1. MoReS3Se in Cm, No. 8, isolated sheet, layer count 1: rVV10 formation energy per atom -0.5 eV atom⁻¹
2. chalcopyrite CdGeP2 in I-42d: AK13 calculated widest DOS gap near the Fermi level EF 1.665 eV, calculated highest occupied to lowest unoccupied eigenvalue gap 1.665 eV; vs expt.: band gap = 1.72 eV
3. Pd2AuCuSn4, (10-10) film, about 11 Å thick: HSE06 density of states within about 0.2 eV of the Fermi energy 0.414 states/eV per atom
4. Y3Au2Ga in P4/mmm, No. 123, (110) surface plane, 7.5-Å-thick slab: HSE06 calculated electronic band gap 0.0 eV
5. ScZrN2 in P4/mmm, No. 123, (110) surface plane, 4.5-Å-thick slab: HSE06 (remark: doubtful: it includes the strain energy of another functional's geometry) surface energy 1.6 J m-2
6. Pd3InSn2 in Cmcm, (100) surface, 12.2 Å film: HISS density of states within about 0.2 eV of the Fermi energy 0.381 states/eV per atom
7. Co2HfSi2 in I4/mmm, No. 139, arsenic at the cobalt position, substitution level 1/10: PBEsol substitutional energy 3.2 eV
8. Cu2C3S3 in P-1, No. 2, silver at the copper position (site 3 of 3), substitution level 1/8: r2SCAN lattice parameter a 3.979 Å, lattice constant b 8.192 Å, c 8.410 Å, average bond length at the dopant site (3 nearest neighbors) 2.520 Å, atomic volume change ΔΩ/Ω0 2.675 %
9. In2GaP2As in Pm, No. 6, neutral gallium vacancy (next to 1 As and 3 P), 24-atom supercell, referenced to the pure elements: WC (remark: doubtful: it includes the strain energy of another functional's geometry) E_form 3.8 eV
10. WCrO4 in Cmmm, No. 65, (010) surface plane, 6.7-Å-thick slab: PBEsol+SOC (remark: not the ground state) electron work function 5.1 eV
11. ordered MoSe1.5Te0.5, isolated sheet: r²SCAN+D3(BJ)-ATM (remark: doubtful) CBM depth below vacuum 4.2 eV
12. γ-indium monoselenide in R3m, No. 160, isolated sheet, layer count 1: PBEsol+D3(BJ) (remark: doubtful: it includes the strain energy of another functional's geometry) formation energy per atom -0.3 eV atom⁻¹
13. AlB2-type uranium diboride, (10-11) surface plane, 11.0-Å-thick slab: HISS density of states within about 0.2 eV of the Fermi energy 0.321 states/eV per atom
14. WAl4 in Cm, Sb substituting for W (11-fold site), 1 in 6: HSE06 (remark: doubtful: it includes the strain energy of another functional's geometry) substitutional energy 2.8 eV
15. RbNa2NiO2 in I4/mmm, No. 139, (100) surface plane, 6.9-Å-thick slab: HISS (remark: doubtful: this k-mesh is coarse for a metal) CBM depth below vacuum 1.5 eV
16. Cu2CdSnSe2Te2 in Fmm2, No. 42, iodine at the tellurium position, substitution level 1/8: r2SCAN substitutional energy 0.3 eV
17. BaNi4O8 in R-3m, No. 166, manganese at the nickel position (site 1 of 2), substitution level 1/8: PBEsol (remark: doubtful: the cells may differ in a second way, such as a distortion that only some of them made, so their differences needn't come from the stated change) density of states within about 0.4 eV of the Fermi energy 0.512 states/eV per atom, spin polarization around the Fermi energy 31.59 %
18. Ta4CuTe4Se4 in I-4m2, No. 119, tungsten at the tantalum position, substitution level 1/8: HSE06 substitutional energy 0.6 eV
19. BaAu2 in I41/amd, (110) surface, 9.4 Å film: HSE06 calculated electronic band gap 0.0 eV
20. YZr3N4 in Pm-3m, No. 221, neutral nitrogen vacancy (next to 6 Zr), 32-atom supercell, referenced to the pure elements: HSE06 (remark: doubtful: it includes the strain energy of another functional's geometry) E_form 3.3 eV
21. SrMg2Cu2Sn2 in R-3m, No. 166, indium at the magnesium position, substitution level 1/8: r2SCAN substitutional energy 0.7 eV
22. FeCuO3 in R-3, No. 148, (0001) surface plane, 9.1-Å-thick slab: PBEsol (remark: not the ground state) maximum site-projected spin moment 1.865 μ_B
23. Sb3Se2 in R-3m, neutral Sb interstitial, 35-atom cell, Sb-rich: r²SCAN+D3(BJ) E_form 0.7 eV
24. titanium aluminide in R-3m, No. 166: v2-sregTM density of states within about 0.2 eV of the Fermi energy 1.111 states/eV per atom, Fermi-surface average of vF 3.078 10⁵ m/s
25. Ta9VMo6 in P4mm, No. 99, dopant pair: middle: PET-OMat-S (machine-learned potential) pairwise interaction energy ΔE_int (positive = repulsive) -0.029 eV
26. Rb2AuCl in R-3m, No. 166, bromine at the chlorine position, substitution level 1/7: LDA substitutional energy 0.3 eV
27. LaAgSeTe in R-3m, No. 166: LDA conduction-band effective mass 0.42 m_0
28. NaAlSi in P4/nmm, (100) surface, 8.2 Å film: r2SCAN mean distance to the closest neighbouring atom 2.689 Å, vertical distance between the film's topmost and bottommost nuclei 6.168 Å, smallest interatomic separation 2.425 Å
29. Ti5O in C2/c, No. 15, neutral native oxygen interstitial, Ti-rich environment, 36 atoms per supercell: r2SCAN E_form 0.3 eV
30. Pd2AuSnSb in P3m1, No. 156, neutral antimony vacancy, 30-atom supercell, referenced to the pure elements: HSE06 (remark: doubtful: it includes the strain energy of another functional's geometry) E_form 1.3 eV
31. Ga2SiO5 in Cmcm, No. 63: GW (G₀W₀@r²SCAN) calculated widest DOS gap near the Fermi level EF 5.667 eV, calculated highest occupied to lowest unoccupied eigenvalue gap 5.667 eV
32. ZrRu2Si2 in I4/mmm, No. 139: MS-PBEl calculated electronic band gap 0.0 eV